Calculated properties

According to PBE+D3(BJ), wurtzite CdS (P63mc) has a theoretical lowest direct band-gap energy E_dir of 1.113 eV. In experiments on it, the band gap is 2.42 eV (wurtzite, at Γ).

At the optB88-vdW level, MnPS3 (C2/m) (+2.4% biaxial strain in the (001) plane, other dimensions held) shows a theoretical lowest direct band-gap energy E_dir of 1.243 eV. Experimentally, unstrained MnPS3 (C2/m) has an optical gap of 2.94 eV (with localised transitions between d levels at lower energies, at 5 K).

According to HSE06@PBE, a sheet of YTe2I2 has a theoretical lowest direct band-gap energy E_dir of 1.808 eV.

At the PW91 level, trigonal lithium zirconium nitride (P-3m1, #164) (under uniaxial strain of +1.5% in the [11-20] direction) shows a theoretical lowest direct band-gap energy E_dir of 2.427 eV.

At the GLLB-SC level, trigonal GeBi4Te7 (P-3m1, #164) (+0.5% biaxial strain parallel to (0001)) shows a theoretical lowest direct band-gap energy E_dir of 0.753 eV. In experiments on unstrained GeBi4Te7 (P-3m1), the band gap is 0.21 eV (powder, temperature dependence of resistivity in the intrinsic region).

At the PBE+D3(BJ) level, KCuH2O2 (C2) shows a theoretical lowest direct band-gap energy E_dir of 2.438 eV.

At the RPBE level, TiSiC2 (R3m) shows a theoretical lowest direct band-gap energy E_dir of 1.416 eV.

At the HSE06@PBE level, monoclinic Ga5AlP6 (Cm, #8) (applied [001]–[010] shear of +2.25%) shows a theoretical lowest direct band-gap energy E_dir of 2.348 eV.

According to RPBE, cubic cesium antimonide has a theoretical lowest direct band-gap energy E_dir of 1.504 eV. When Cs3Sb (alloy, Fd-3m) is measured, the band gap is 1.6 eV (300 K).

According to PBEsol, rhombohedral GaInO3 (R-3, #148) has a theoretical lowest direct band-gap energy E_dir of 1.919 eV. Measurements on GaInO3 (β-Ga2O3 type, C2/m) find a band gap of 3.3 eV (approximate).

At the GLLB-SC level, trigonal Sr3SiSe (P3m1, #156) (2 GPa) shows a theoretical lowest direct band-gap energy E_dir of 1.720 eV.

According to r2SCAN, rhombohedral ordered Cd0.6Mg0.4S0.8Se0.2 (R3m, #160) has a theoretical lowest direct band-gap energy E_dir of 1.449 eV.

According to optB88-vdW, trigonal ordered InSe0.75S0.25 (P3m1, #156) has a theoretical lowest direct band-gap energy E_dir of 0.195 eV.

At the PBEsol level, CdSnO3 (R32) (-1.6% biaxial strain in the (11-20) plane) shows a theoretical lowest direct band-gap energy E_dir of 0.615 eV. Experimentally, unstrained CdSnO3 (Pnma) has a band gap of 3.0 eV (powder).

At the HSE06@PBE level, tetragonal lutetium tantalate (P-4m2, #115) shows a theoretical lowest direct band-gap energy E_dir of 5.013 eV.

According to PBEsol, a sheet of Mg2PBr has a theoretical lowest direct band-gap energy E_dir of 0.744 eV.